r2SCAN run on AlPa2GeTe2 [No. 115] finished: theoretical electronic band gap = 0.0 eV
HSE06 run on Na2Pt2O3 [No. 92] finished: theoretical minimum direct band gap = 2.63 eV
r2SCAN+rVV10 run on Ta9Bi [Pmmn] finished: formation energy per atom = 0.1 eV per atom
DD-r2SCANH run on K2Ca2Si2O7 [P-31m] finished: bandgap difference (lowest direct − fundamental, DD-r2SCANH) = 0.20 eV
r2SCAN+rVV10 run on ZnThTeO6 [No. 149] finished: electron DOS mass = 0.71 mₑ, minimum directional electron effective mass = 0.66 mₑ, electron effective mass in the heaviest direction = 0.78 mₑ, vertical energy gap from the conduction band edge to the next band up = 1.96 eV, hole density-of-states effective mass = 7.57 mₑ, smallest principal effective mass of holes = 2.65 mₑ
r2SCAN+rVV10 run on Nb2CSe2 [R-3m] finished: total magnetic moment per atom = 0.0 μB/atom
r2SCAN run on Ca3Cu7Al2 [R-3m] finished: average volume per atom = 17 Å3/atom
r2SCAN run on (1 0 5) SrNi2B2 surface [No. 139], spin-restricted finished: specific surface energy = 1.5 J m⁻²
r2SCAN+rVV10, against HSE06's band edges run on GeSiS3 [P21/c], P on S's site finished: height of the impurity acceptor level above the valence-band edge = 0.99 eV, min(ET − EV, EC − ET) for the deepest defect level = 0.99 eV
PBE run on (1 0 1) CaAgSb surface [No. 62] finished: vacuum work function = 3.0 eV
r2SCAN run on Ba2MgC6O6N6 [R-3] finished: average volume per atom = 11 Å3/atom [lab value: volume = 11.37 Å³/atom (153 K, diffraction)]
r2SCAN run on CaPd3 [No. 62], spin-restricted finished: formation energy per atom = -0.5 eV per atom
HSE (33% exact exchange) defect energies in mass action run on (Be, Te) co-doped GaAs–25% AlAs (10^18.6 cm⁻³ Be, 10^17.55 cm⁻³ Te) annealed at 400 °C after growth at 400 °C in 10^−1 bar of hydrogen at anion share 1 finished: decimal logarithm of the hole number density per cubic centimetre = 18.33, supersaturation (μ − μ_sat) = 0.433 eV
r2SCAN run on ThV2Si2 [No. 139] finished: crystal density = 7.25 g/cm³, atomization energy per atom = 5.56 eV per atom, density of states at the Fermi level = 0.401 per eV per atom
r2SCAN run on (0 0 1) NaIr2B2 surface [No. 139] finished: vacuum work function = 1.6 eV
PBEsol run on Si(111) with mixed As/CH3/Sb termination (1/3 ML each) under +1.4% strain (remark: counted from the hydrogen-terminated face) finished: surface stress change = 0.319 N/m
r2SCAN run on Rh6Sn5B2 [No. 189] finished: average volume per atom = 16 Å3/atom [lab value: volume = 15.92 Å³/atom (diffraction)]
r2SCAN run on KNi2As2 [No. 139] finished: total magnetic moment per atom = 0.0 μB/atom
Our DFT code (PBEsol) run on Si: the Si(001) surface with 1 Br, 1 P and 1 Si added, structure 245e0c finished: energy relative to the starting structure = -0.35 eV
r2SCAN run on NpCdPb2 [No. 123] finished: formation energy per atom = -0.3 eV per atom
r2SCAN run on LuYIr2 [Fm-3m], (110) surface finished: vacuum work function = 3.8 eV
r2SCAN+U run on Sr7Ni5Ga2O20 [C2] finished: formation energy per atom = -2.0 eV per atom
golden rule with model ε(q) on k·p from HSE with spin-orbit coupling, exact exchange interpolated by composition run on Ga2In2As3Sb at −1% strain finished: log10 of the direct electron-electron-hole Auger recombination coefficient = -27.07 cm⁶/s, log10 of the phononless hole Auger coefficient = -26.70 cm⁶/s
VASP (PBEsol) run on Ge, doped with 10^20.5 cm⁻³ Ga, grown at 750 °C finished: decimal logarithm of the hole number density per cubic centimetre = 20.50
PBE run on (1 1 1) Y3Sn surface [No. 221] finished: vacuum work function = 3.5 eV
r2SCAN run on Mg4Ga3B6 [No. 47] finished: total magnetic moment per atom = 0.0 μB/atom
r2SCAN run on Rb2Sn2O3 [No. 51] finished: formation energy per atom = -1.6 eV per atom
r2SCAN run on (20-23) Hf2SnN MAX phase surface [No. 194] finished: specific surface energy = 1.4 J m⁻²
HSE06, with the vacuum from r2SCAN run on NbO2Br [Ama2], (010) surface finished: ionization energy (HSE06) = 7.94 eV, E_vac − EC (HSE06) = 5.18 eV
r2SCAN+rVV10 run on SrAl2S4 [No. 66] finished: average volume per atom = 23 Å3/atom
Our DFT code (r2SCAN) run on GeO2, doped with 10^15 cm⁻³ Al, grown at 1300 °C with anion share 1 and 10^0 bar of hydrogen, annealed at 1100 °C (remark: hydrogen from H2 or its compound with the anion, whichever gives it the lower chemical potential) finished: 300 K Fermi level = 0.275 eV, acceptor ionization energy EA = 0.112 eV, log₁₀ of the solubility C_sol in cm⁻³ = 20.85, supersaturation (μ − μ_sat) = -2.85 eV
GW (G₀W₀@r2SCAN) run on BPSe2S2 [No. 5] finished: theoretical electronic band gap = 3.0 eV